Calculated properties

At the DFT-r2SCAN level, Tl4Sr8AuNb11O40 (P4/m) shows an average volume per atom of 14.6 Å^3/atom.

According to r2SCAN+rVV10, monoclinic AsO₂ (P2₁) has an average volume per atom of 14.2 Å^3/atom. In experiments on AsO2 (Pnma), the volume is 13.63 Å³/atom (diffraction).

At the DFT-r2SCAN level, Ca3InP3 (Pnma) shows an average volume per atom of 24.1 Å^3/atom.

According to r2SCAN+rVV10, orthorhombic AsInTeZn (Pmn2₁) has an average volume per atom of 28.1 Å^3/atom.

According to r2SCAN+U, monoclinic CoO₁₂Rb₂Te₃ (C2/m) has an average volume per atom of 16.2 Å^3/atom.

According to DFT-r2SCAN, rhombohedral GaO₂V (R3̄m) has an average volume per atom of 11.2 Å^3/atom.

According to DFT-r2SCAN, Heusler GeMnPd₂ (Fm3̄m) has an average volume per atom of 14.8 Å^3/atom.

At the DFT-r2SCAN level, tetragonal GaO₃₆Ti₁₇ (I4̄m2) shows an average volume per atom of 11.4 Å^3/atom.

At the DFT-r2SCAN level, Ti3ReNiCu3 (P4mm) shows an average volume per atom of 13.4 Å^3/atom.

According to DFT-r2SCAN, orthorhombic Al₂BaO₄ (P2₁2₁2₁) has an average volume per atom of 14.9 Å^3/atom. In the lab, Al2BaO4 (P6322) shows a volume of 14.82 Å³/atom (diffraction).

At the r2SCAN+U level, monoclinic GdMo₅O₈ (P2₁/c) shows an average volume per atom of 12.7 Å^3/atom.

According to DFT-r2SCAN, cubic Co₇Si₆Ti₄ (Im3̄m) has an average volume per atom of 12.1 Å^3/atom.

According to DFT-r2SCAN, Fe5Co9NiSi5 (Pmn21) has an average volume per atom of 11.0 Å^3/atom.

According to DFT-r2SCAN, CuMgSbO4 (Imma) has an average volume per atom of 11.7 Å^3/atom.

At the HSEsol level, In32Sb2Te15S31 (P1) shows an average volume per atom of 31.1 Å^3/atom.

According to DFT-r2SCAN, orthorhombic HgHo₄S₂ (Cmcm) has an average volume per atom of 24.0 Å^3/atom.

At the DFT-r2SCAN level, rhombohedral CuEr₃Pd (R3) shows an average volume per atom of 23.1 Å^3/atom.

According to DFT-r2SCAN, orthorhombic LiO₃Ta (Pnma) has an average volume per atom of 10.1 Å^3/atom. In the lab, LiO3Ta (R3c) shows a volume of 10.57 Å³/atom (293 K, diffraction).

At the DFT-r2SCAN level, orthorhombic As₂BeGa₂Te₂Zn (P222₁) shows an average volume per atom of 24.2 Å^3/atom.

At the r2SCAN+rVV10 level, Na2BaPb2TeSe3 (R3m) shows an average volume per atom of 30.7 Å^3/atom.

According to DFT-r2SCAN, PbZr31O64 (P-42m) has an average volume per atom of 11.4 Å^3/atom.

According to DFT-r2SCAN, SrO (P63/mmc) has an average volume per atom of 17.2 Å^3/atom. Measurements on SrO (Fm-3m) find a volume of 14.99 Å³/atom (diffraction).

According to r2SCAN0, cubic Ba₂₆NO₂₆Y (Fm3̄m) has an average volume per atom of 20.8 Å^3/atom.

According to HSEsol, stannite Ag₂CdGeSe₄ (I4̄2m) has an average volume per atom of 25.6 Å^3/atom.

According to DFT-r2SCAN, SrLa8ThAl2N5 (P4/mmm) has an average volume per atom of 24.0 Å^3/atom.

According to B3LYP, Cu16SnSi7O24 (P1) has an average volume per atom of 13.8 Å^3/atom.

At the DFT-r2SCAN level, Li4TlBiO6 (C2) shows an average volume per atom of 10.7 Å^3/atom.

According to HSEsol, monoclinic Cs₄CuGe₂InS₈ (C2) has an average volume per atom of 30.4 Å^3/atom.

According to DFT-r2SCAN, cubic AgAsCaS₃ (P2₁3) has an average volume per atom of 25.7 Å^3/atom.

According to r2SCAN+rVV10, monoclinic Ca₃Li₄N₆Si₂ (C2/c) has an average volume per atom of 11.0 Å^3/atom.

According to DFT-PBEsol, Mg2TiVRh4 (Fd-3m) has an average volume per atom of 14.0 Å^3/atom.

At the r2SCAN+U+rVV10 level, triclinic N₂NiO₆ (P1̄) shows an average volume per atom of 10.7 Å^3/atom. When N2NiO6 (Pa-3) is measured, the volume is 10.85 Å³/atom (diffraction).